## hafnium telluride Hf₅Te₄ [I4/m]
SCAN results
density of states within about 0.2 eV of the Fermi level: 0.531 states/eV per atom

## silver barium cobalt hydride AgBaCoH₆ [F-43m]
WC results
volume: 10.6 Å³/atom

## YTaO4 [Cmc21], +3% uniaxial strain along [001], other dimensions held
r²SCAN results
energy relative to the unstrained cell: 8.296 meV/atom
uniaxial stress, positive in tension: 6.938 GPa

## Ta-Rh-Al compound TaRh₂Al₅ [I4/mmm], pressure: 6 GPa
PET-OMAD-S (machine-learned potential) results
shear modulus (Hill average): 88.75 GPa
Young's modulus (Hill average): 227.2 GPa
elastic constant C11: 248.4 GPa
elastic constant C12: 119.7 GPa
elastic constant C13: 139.8 GPa
elastic constant C33: 258.0 GPa

## TiSn2S2Te2Se2 [C2/m], -1% biaxial strain in the (100) plane
r2SCAN+D3(BJ) results
energy relative to the unstrained cell: 0.933 meV/atom
mean in-plane stress, positive in tension: -0.501 GPa

## CuLaOTe [P4/nmm], lattice parameters set to CuInOTe values
r²SCAN results
calculated smallest direct gap: 1.386 eV
experiment: unstrained CuLaOTe (P4/nmm): band gap 2.4 eV (powder, optical measurement)

## Sr-Pt-Au compound Sr₆Pt₂Au [P-31m], -1.2% (0001) biaxial strain
PBEsol results
energy relative to the unstrained cell: 1.544 meV/atom
mean in-plane stress, positive in tension: -0.567 GPa

## Zr-Au compound Zr₃Au₅ [P4/mmm]
r²SCAN results
remark: doubtful
lattice constant c: 12.08 Å

## Ba-Co-Cu compound BaCoCu₂ [R-3m]
PBEsol results
density of states within about 0.2 eV of the Fermi level: 1.041 states/eV per atom
mean Fermi velocity: 2.238 10⁵ m/s
spin polarisation near the Fermi level: -52.45 %
shear modulus (Hill average): 24.80 GPa
Young's modulus (Hill average): 65.83 GPa
elastic constant C11: 153.2 GPa

## GeS₂Y₃ [C2/c]
r²SCAN results
density: 4.918 g/cm³
mean distance to the nearest neighbour: 2.824 Å
lattice constant a: 6.941 Å
lattice constant b: 12.00 Å
lattice constant c: 6.940 Å
β of the conventional cell: 109.5 °

## C8H5ClP4 [P-1]
PET-OMat-S+D3(BJ) (machine-learned potential) results
volume: 12.5 Å³/atom

## Mg-Fe-Ga compound MgFe₄Ga₃ [R-3m], pressure: 8 GPa
PBEsol results
volume: 11.6 Å³/atom

## C7Br5N [Pc]
HSEsol results
remark: doubtful
mean electron effective mass: 3.68 m_e

## BiLa₄SbSe₂ [P2/m]
SevenNet-l3i5 (machine-learned potential) results
shear modulus (Hill average): 23.01 GPa
Young's modulus (Hill average): 60.78 GPa
Poisson's ratio (Hill average): 0.321
longitudinal speed of sound in a polycrystal: 3.597 km/s
transverse speed of sound in a polycrystal: 1.847 km/s
elastic Debye temperature: 193.7 K

## CeIrCoSi2 [F222]
MACE-MPA-0 (machine-learned potential) results
transverse speed of sound in a polycrystal: 2.894 km/s
elastic Debye temperature: 379.1 K

## Bi₂Ge₂S₅ [P-3m1]
optPBE-vdW results
onset of strong absorption (10 per μm): 1.553 eV
reflectance at 589 nm: 52.63 %
refractive index at 589 nm: 5.671
extinction coefficient at 589 nm: 1.839
refractive index at 193 nm: 0.712
extinction coefficient at 193 nm: 1.449

## Gd2S3-type O₃Y₂, uniaxial strain ε = -2% along [010]
PBEsol results
energy relative to the unstrained cell: 4.988 meV/atom
uniaxial stress, positive in tension: -6.271 GPa

## Nb-Mn-Mg compound Nb₆MnMg [Pm-3]
PET-OMat-S (machine-learned potential) results
shear modulus (Hill average): 33.71 GPa
Young's modulus (Hill average): 94.64 GPa
elastic constant C11: 296.3 GPa
elastic constant C12: 97.41 GPa
elastic constant C44: 12.96 GPa
Poisson's ratio (Hill average): 0.404

## B2 RuTi, uniaxial strain ε = +1.5% along [111]
LDA results
volume: 13.9 Å³/atom
experiment: unstrained RuTi (Pm-3m): volume 14.42 Å³/atom (diffraction)

## monoclinic BaBiO₃ [C2/m], uniaxial strain ε = -1.5% along [001]
HSE06 results
calculated smallest direct gap: 1.999 eV
energy relative to the unstrained cell: 1.856 meV/atom
uniaxial stress, positive in tension: -2.392 GPa

## NpCuPO [P4/nmm], +1.6% uniaxial strain along [001]
HSE06 results
net magnetic moment: 0.75 μB/atom

## MoPt3 [I4/mmm]
LDA results
density of states within about 0.2 eV of the Fermi level: 0.779 states/eV per atom
mean Fermi velocity: 4.230 10⁵ m/s

## Zn2LaAuTe4 [P2/m]
r²SCAN results
β of the conventional cell: 106.3 °

## ordered Ba₀.₅Sr₀.₅Bi₂O₆ [C2/m]
r²SCAN results
calculated smallest direct gap: 1.878 eV